Calculated properties

formula; symmetry; system; method; remark; computed E_gap [eV]; observed
Cr2PAs; Pmn21; +1% [010] uniaxial strain; DFT (PBE); -; 0.00; -
YAlPb; Cmcm; -; WC; -; 0.00; -
Cd3ZnS2Se2; Pm; +1.2% (001) biaxial strain; HSE06@PBE; -; 1.76; -
Ag4TeO5; P-1; +2% biaxial strain in the (010) plane; DFT (PBE); -; 0.00; -
strontium hydride chloride; P4/nmm; -; RPBE; -; 4.27; -
In3GaTe2Se2; P3m1; -; DFT-LDA; doubtful: the gap is so narrow that the bands may be crossed or inverted; 0.10; -
zinc-blende GaP; F-43m; -; DFT-LDA; -; 1.43; band gap 2.24 eV (300 K)
ZnAl2O4 spinel; Fd-3m; -; HSE06@PBE; -; 5.95; -
BaGe6N8; Imm2; -; AM05; -; 2.93; -
tungsten; -; -2% (001) biaxial strain; DFT (PBEsol); -; 0.00; unstrained W (Im-3m): band gap 0 eV (a metal, no gap)
LaPbAlTiO6; F-43m; +3% [001] uniaxial strain; DFT (PBE); -; 2.46; -
Ge7Si; Cmm2; +2% biaxial strain in the (001) plane, other dimensions held; DFT (PBEsol); -; 0.00; -
molybdenum disulphide; -; isolated sheet, biaxially strained in plane by +2%; HSE06 hybrid DFT; -; 1.92; -
Hf3SnO8; P-4m2; -; HSE06@PBE; -; 4.37; -
CdZnO2; P-4m2; -1.2% (001) biaxial strain; r2SCAN+D3(BJ); -; 0.33; -
In3GaSe3S; P3m1; -1.5% biaxial strain in the (0001) plane; HSE06@PBE; -; 1.46; -